We ran PBEsol on zinc-blende gallium nitride and found that its V/N is 11.4 Å³ per atom. In experiments on GaN (P63mc), the volume is 11.52 Å³/atom (diffraction).